Computed values

Crystal; Symmetry; Case; measured; Functional; Remark; Result
GePdPt; P4/nmm; -; -; MACE-MPA-0 (machine-learned potential); -; volume per atom 16 Å3/atom
Hf3PdNiAuAl3; P3; -; -; AM05; -; DOS near E_F (about ±0.4 eV) 0.572 states/eV per atom
zirconium trisulphide (ZrS3); -; atomically thin sheet; -; r2SCAN meta-GGA; -; electron affinity χ 4.8 eV
low-pressure magnesium boronitride; -; Rh_Mg (3-fold site), 1/24 substitution; -; SCAN0; doubtful: the k-mesh, or the interpolation on it, may be too coarse; "calculated largest energy gap near the Fermi level 1.517 eV; total spin magnetic moment of the cell 0.500 Bohr magnetons; largest on-site spin moment 0.432 Bohr magnetons"
K2S3Se5Sn4; P1; -; -; DFT (PBEsol); -; alloy formation enthalpy from the Cm parent compounds KSn2Se4 and KSn2S4 1.777 meV atom⁻¹
Cu6GaO8; I4/mmm; Ni substituting for Cu, 1 in 12; -; r2SCAN meta-GGA; -; DOS near E_F (about ±0.4 eV) 0.429 states/eV per atom
AlNb5; Cmmm; -; -; DFT-LDA; -; DOS near E_F (about ±0.2 eV) 0.904 states/eV per atom
Al6NbW; C2/m; Vac_Al^× (next to 8 Al, 2 Nb and 2 W), 24-atom supercell, referenced to the pure elements; -; rSCAN; doubtful: it includes the strain energy of another functional's geometry; E_f 0.7 eV
Nb2S5Te3W2; P3m1; Bi_Nb (site 2 of 2), 1/6 substitution; -; r²SCAN+D3(BJ); -; DOS near E_F (about ±0.4 eV) 0.447 states/eV per atom
NiBiSe; -; (001) film, about 9 Å thick, with Sb for the outermost Bi; -; DFT (PBEsol); -; vacuum work function 4.6 eV
Pb2Sn2S3Te; Pmm2; -; -; r2SCAN meta-GGA; -; calculated E_gap 0.0 eV
AuCsS; Cmcm; (100) slab, 10.4 Å thick layer; -; MS2; -; calculated E_gap 2.1 eV
germanium(II) selenide (GeSe); Imm2; -; GeSe (Pnma): smallest direct gap = 1.15 eV (single crystal, room-temperature absorption); HSE06 hybrid DFT; -; calculated smallest direct gap 1.574 eV
HfSiTi; P4/nmm; (100) slab, 11.2 Å thick layer; -; HSEsol+SOC; -; calculated E_gap 0.0 eV
Ir5Rh4; I4/mmm; -; -; vdW-DF; -; DOS near E_F (about ±0.2 eV) 1.024 states/eV per atom
In4P3Sb; Pmm2; Si_In (next to 2 P and 2 Sb), 1/16 substitution; -; DFT-LDA; -; calculated energy of the lowest unoccupied state relative to the highest occupied state 0.000 eV
Ir7Zr; Fm-3m; Vac_Ir^× (next to 10 Ir and 2 Zr), in the iridium-rich limit, using a cell of 32 atoms; -; DFT (PBEsol); doubtful; E_f 2.3 eV
hexagonal zinc monosulfide; -; Ni_Zn, 1/18 substitution; -; TM; -; "total spin magnetic moment of the cell 2 Bohr magnetons; largest on-site spin moment 1.316 Bohr magnetons"
HfS2Se2Zr; Pm; atomically thin sheet, 2 ML; -; HISS; -; "calculated smallest direct gap 1.750 eV; hole conductivity effective mass (directional harmonic mean) 0.241 mₑ"
BaGa5Rh2; C2/m; -; -; DFT (PBEsol); -; calculated E_gap 0.0 eV
CdTe2Zn; Pmc21; (110) slab, 7.7 Å thick layer; -; HSE12s; -; ionization potential (IP) 5.8 eV
copper(I) tetrathiophosphate (Cu3PS4); I-42m; Ge_P, 1/4 substitution; -; DFT (PBEsol); -; "R(589 nm) 30.59 %; refractive index at 589 nm 3.264; imaginary refractive index (589 nm) 0.794; refractive index at 193 nm 2.320; imaginary refractive index (193 nm) 1.696"
Ir4Rh6Ni3Pt; P1; -; -; HISS; -; "DOS near E_F (about ±0.4 eV) 0.765 states/eV per atom; alloy formation enthalpy from the C2/m parent compounds Ir2Rh3Pt2 and Ir2Rh3Ni2 -1.851 meV atom⁻¹"
FeNi8Pt2; C2/m; -; -; PBEsol+DMFT; -; "largest local d moment surviving at long times in the paramagnet 2.621 Bohr magnetons; maximum instantaneous local moment of a d shell 2.822 Bohr magnetons"
BiLa6Sn; P4/mmm; In_Sn, 1/4 substitution; -; BEEF-vdW; -; DOS near E_F (about ±0.4 eV) 1.342 states/eV per atom
AuGaS2; R-3m; -; -; HSE06 hybrid DFT; -; "a-axis lattice constant 3.620 angstrom; c lattice constant 21.47 angstrom; density 6.766 g/cm3; ⟨d_NN⟩ 2.334 angstrom; shortest nearest-neighbor distance 2.295 angstrom"
Ta2CoRu3; R-3m; -; -; DFT (PBEsol); -; volume per atom 14 Å3/atom
Be2CdSe3; Fdd2; (010) surface, 17.4 Å film; -; HLE17; -; calculated E_gap 3.2 eV
AlAs2B3NP; Amm2; -; -; MACE-MPA-0 (machine-learned potential); -; "transverse elastic wave velocity in the polycrystal 3.844 km s⁻¹; Debye temperature from elastic constants 545.9 K"
KCNS; Pbcm; (010) surface, 6.6 Å film; -; HSE06@PBE; -; electron affinity χ 1.4 eV
In4S3Se3; C2; (100) slab, 4.9 Å thick layer; -; HSE06 hybrid DFT; -; "⟨d_NN⟩ 2.581 angstrom; slab thickness between the outermost nuclei 3.493 angstrom; shortest nearest-neighbor distance 2.517 angstrom"
Pb3SeSn3Te5; P2/m; (110) slab, 11.6 Å thick layer; -; HISS; -; electron affinity χ 4.0 eV